First-principles data

Task: estimate the PBE0 result for ScGe2SbSe5 (P3m1, trigonal).
Answer: calculated VBM–CBM gap 1.60 eV

Task: estimate the PBE0 result for Sc3AlIn2N6 (P31m).
Answer: calculated VBM–CBM gap 3.49 eV

Q: What does WC give for Ca4ZnO5 (I4/mmm, tetragonal) (-0.8% strain applied along the [001] axis)?
A: The calculated VBM–CBM gap is 2.56 eV.

Task: estimate the DFT (LDA) result for ordered Hf0.5Ti0.5TaNbC3 (P3m1, trigonal) (-1.2% strain applied along the [0001] axis).
Answer: calculated VBM–CBM gap 0.00 eV

Q: What does LAK give for GaAlN2 (P3m1)?
A: The calculated VBM–CBM gap is 3.65 eV.

Task: estimate the DFT-PBE result for ZrVS4 (P-6m2, hexagonal) (-1% biaxial strain parallel to (0001)).
Answer: calculated VBM–CBM gap 0.00 eV

Q: What does GW (G0W0@PBE) give for ordered Ga1.5Al0.5O3 (R3, rhombohedral) (+2% biaxial strain parallel to (0001))?
A: The calculated VBM–CBM gap is 4.42 eV.
Experiment gives Ga1.5Al0.5O3 (alloy, monoclinic beta, C2/m) a band gap of 5.15 eV (film, XPS energy loss onset).

Q: What does DFT-PBEsol give for NbMoAs2 (Pmm2, orthorhombic) (+3% (010) biaxial strain, out-of-plane dimension fixed)?
A: The calculated VBM–CBM gap is 0.00 eV.

Q: What does DFT-PBE give for tetragonal strontium zirconium oxide (I4/mcm, tetragonal) (uniaxially strained by +1.6% along [001], zero transverse strain)?
A: The calculated VBM–CBM gap is 3.59 eV.

Q: What does GW (G0W0@PBE) give for potassium chloride (KCl) (P63/mmc, hexagonal)?
A: The calculated VBM–CBM gap is 7.81 eV.
When KCl (rocksalt, Fm-3m) is measured, the band gap is 8.6 eV (80 K, direct, Γ15(3/2)-Γ1 interband threshold, optical absorption).

Q: What does DFT-HSE06 give for B5P3As2 (R3m, rhombohedral)?
A: The calculated VBM–CBM gap is 1.75 eV.

Q: What does HSEsol give for ordered Cd0.5Hg0.5Se0.5Te0.5 (P3m1, trigonal) (-3% biaxial strain parallel to (0001))?
A: The calculated VBM–CBM gap is 0.00 eV.

Task: estimate the AM05 result for ordered W0.5Mo0.5O3 (Amm2, orthorhombic) (under +3.38% shear between [010] and [001]).
Answer: calculated VBM–CBM gap 1.32 eV

Task: estimate the DFT (LDA) result for tetragonal magnesium fluoride (Pnnm starting model).
Answer: calculated VBM–CBM gap 7.10 eV
As measured, MgF2 (P42/mnm) has an optical gap of 11.8 eV (single crystal).

Task: estimate the DFT-PBEsol result for TlSe-type TlInTe2 (I4/mcm) (on the lattice of TlInSe2).
Answer: calculated VBM–CBM gap 0.00 eV
Experiment gives unstrained TlInTe2 (I4/mcm) a band gap of 0.86 eV (indirect).

Task: estimate the DFT-r2SCAN result for K2TiMoO6 (P4/mmm, tetragonal) (same cell size and shape as K2ZrMoO6).
Answer: calculated VBM–CBM gap 0.00 eV

Q: What does DFT (LDA) give for ordered Sn0.5Ge0.5Te (R-3m, rhombohedral) (+1.6% biaxial strain parallel to (0001)) (remark: doubtful: the gap is so narrow that the bands may be crossed or inverted)?
A: The calculated VBM–CBM gap is 0.10 eV.

Task: estimate the GW (G0W0@LDA) result for stannic oxide (SnO2) (P42/nmc, tetragonal).
Answer: calculated VBM–CBM gap 2.46 eV
As measured, SnO2 (rutile, P42/mnm) has a band gap of 3.6 eV (single crystal).

Q: What does WC give for In6WO12 (R-3, rhombohedral)?
A: The calculated VBM–CBM gap is 1.96 eV.

Task: estimate the HSE03 result for Mg2TiSiO6 (Cm, monoclinic).
Answer: calculated VBM–CBM gap 4.93 eV

Task: estimate the DFT (LDA) result for ordered PtGe0.5Si0.5 (P21/c, monoclinic) (same cell size and shape as Ni2GeSi).
Answer: calculated VBM–CBM gap 0.00 eV

Q: What does B3LYP+D3(BJ)-ATM give for ordered InSb0.75P0.25 (P-43m, cubic) (+1.5% strain applied along the [110] axis)?
A: The calculated VBM–CBM gap is 0.64 eV.

Task: estimate the DFT-PBEsol result for Al6MoO12 (R-3, rhombohedral).
Answer: calculated VBM–CBM gap 2.46 eV

Task: estimate the GW (G0W0@PBE) result for CaAs2O6 (P-31m, trigonal).
Answer: calculated VBM–CBM gap 5.50 eV

Task: estimate the DFT-r2SCAN result for trititanium pentoxide (Ti3O5) (C2/m, monoclinic) (+0.5% biaxial strain parallel to (100)).
Answer: calculated VBM–CBM gap 0.00 eV
Experimentally, unstrained Ti3O5 (C2/m) has a band gap of 0.3 eV (single crystal, 295 K, onset of optical conductivity from polarized reflectivity).

Q: What does HSE06@PBE give for ordered Ba0.5Sr0.5ZrO3 (P4/mmm, tetragonal) (pressurized to 3 GPa)?
A: The calculated VBM–CBM gap is 5.13 eV.

Q: What does DFT (LDA) give for Pb2SnCd2Se5 (R3m, rhombohedral) (same cell size and shape as Pb2SnCd2S5)?
A: The calculated VBM–CBM gap is 0.00 eV.

Q: What does DFT-PBE give for GaAl3P3As (Pmm2) (on the lattice of InAl3P3As)?
A: The calculated VBM–CBM gap is 1.55 eV.

Q: What does GW (G0W0@PBE) give for beta-silicon carbide (-1.5% biaxial strain parallel to (110))?
A: The calculated VBM–CBM gap is 1.95 eV.
In the lab, unstrained SiC (cubic 3C zincblende, F-43m) shows a band gap of 2.4 eV.

Task: estimate the PBE+D3 result for Cd5ZnS2Se4 (P3m1, trigonal).
Answer: calculated VBM–CBM gap 0.85 eV

Q: What does LAK give for La3ScGe3 (P-6m2, hexagonal) (pressurized to 3 GPa)?
A: The calculated VBM–CBM gap is 0.00 eV.

Task: estimate the LDA (VWN) result for TiHf2NbSi4 (Pmmm, orthorhombic).
Answer: calculated VBM–CBM gap 0.00 eV